Formula & Space group & System & experiment & Theory & Result \\
\hline
ScAl4Sb5 & I-4 & - & - & B1WC & theoretical band gap 1.98 eV \\
ordered BaS$_{0.2}$Se$_{0.8}$ & Immm & +2.4% uniaxial strain parallel to [010] & - & DFT-r2SCAN & static ε$_r$ 13.7 \\
Ni-Ag compound NiAg$_8$ & I4/mmm & - & - & MACE-MPA-0 (machine-learned potential) & bulk modulus B$_0$ 88 GPa \\
Y-Pt-Cu compound Y$_2$PtCu & Amm2 & - & - & DFT-r2SCAN & mean atomic volume 21.9 A^3/atom \\
Nb-Ni-Ga compound NbNi$_2$Ga & P4/mmm & - & NbNi2Ga (Fm-3m): Debye temperature 240 K (calorimetric, low-temperature specific heat) & SevenNet-0 (machine-learned potential) & elastic constant C$_{44}$ 66.64 GPa; Voigt-Reuss-Hill Poisson ratio ν$_{VRH}$ 0.393; v$_L$ (polycrystal) 4.904 km/s; transverse elastic wave velocity in the polycrystal 2.061 km/s; Debye temperature Θ$_D$ from the average sound velocity 293.9 K \\
Ta-Mn-Rh compound TaMn$_4$Rh & F$\bar{4}$3m & - & - & PET-OMat-S (machine-learned potential) & VRH shear modulus G 99.22 GPa; VRH Young's modulus 260.7 GPa; elastic constant C$_{11}$ 357.6 GPa; elastic constant C$_{12}$ 170.8 GPa; elastic constant C$_{44}$ 103.3 GPa; Voigt-Reuss-Hill Poisson ratio ν$_{VRH}$ 0.314 \\
CaCdOS & P6$_3$mc & - & - & DFT-r2SCAN & enthalpy of formation -1.92 eV atom⁻¹ \\
In$_2$SSe$_2$ & I4$_1$md & - & - & DFT-PBEsol & m$_e$* 0.20 mₑ \\